First-principles data

When tetragonal Cd7Sn (P4/mmm, tetragonal) is calculated with MACE-MPA-0 (machine-learned potential) (remark: without LO-TO splitting), the highest Γ-point phonon frequency is 107 cm⁻¹.
In the lab, MoP (P-6m2) shows a highest zone-centre phonon of 409 cm⁻¹ (single crystal, Raman at room temperature). We ran PET-OMAD-S (machine-learned potential) on hexagonal molybdenum monophosphide (remark: without LO-TO splitting) and found that its highest Γ-point phonon frequency is 401 cm⁻¹.
Experiment gives HgTe (zinc blende, F-43m) a highest zone-centre phonon of 116 cm⁻¹ (film, 1.5 K, resonant Raman scattering). When coloradoite (mercuric telluride) (under uniaxial strain of +2.4% in the [001] direction, other dimensions fixed) is calculated with Stillinger-Weber (force field) (remark: without LO-TO splitting), the highest Γ-point phonon frequency is 167 cm⁻¹.
When PbTiO2S (P4/mmm) (at 7.5 GPa) is calculated with PBEsol (remark: without LO-TO splitting), the highest Γ-point phonon frequency is 427 cm⁻¹.
Measurements on CdS (F-43m) find a highest zone-centre phonon of 246 cm⁻¹ (film, 4.1 nm, 100 K, in situ resonant Raman). When wurtzite CdS (P63mc) (+4.5% shear strain between [11-20] and [0001]) is calculated with PBE (remark: without LO-TO splitting), the highest Γ-point phonon frequency is 281 cm⁻¹.
Experiment gives InN (F-43m) a highest zone-centre phonon of 457 cm⁻¹ (film, Raman scattering). When rock-salt indium(III) nitride (Fm-3m, cubic) is calculated with RPBE (remark: without LO-TO splitting), the highest Γ-point phonon frequency is 241 cm⁻¹.
We ran MACE-MPA-0 (machine-learned potential) on trigonal La2YAlO6 (P3m1, trigonal) (remark: without LO-TO splitting) and found that its highest Γ-point phonon frequency is 692 cm⁻¹.
We ran MACE-MPA-0 (machine-learned potential) on orthorhombic La4Mn3NiSi4 (Pmm2, orthorhombic) (remark: without LO-TO splitting) and found that its highest Γ-point phonon frequency is 286 cm⁻¹.
When orthorhombic gallium orthotantalate (GaTaO4) (Cmc2_1, orthorhombic) is calculated with SevenNet-l3i5 (machine-learned potential) (remark: without LO-TO splitting), the highest Γ-point phonon frequency is 939 cm⁻¹.
We ran PBE+D3(BJ) on Li2ClF (P4/mmm) (-1.5% uniaxial strain along [100]) (remark: doubtful; without LO-TO splitting) and found that its highest Γ-point phonon frequency is 521 cm⁻¹.
As measured, KO3Cl (P21/m) has a highest zone-centre phonon of 982 cm⁻¹ (Raman). When monoclinic KO3Cl is calculated with PBEsol (remark: without LO-TO splitting), the highest Γ-point phonon frequency is 936 cm⁻¹.
We ran PET-OMat-S (machine-learned potential) on tetragonal MgTa11Si8 (P4/m, tetragonal) (remark: without LO-TO splitting) and found that its highest Γ-point phonon frequency is 454 cm⁻¹.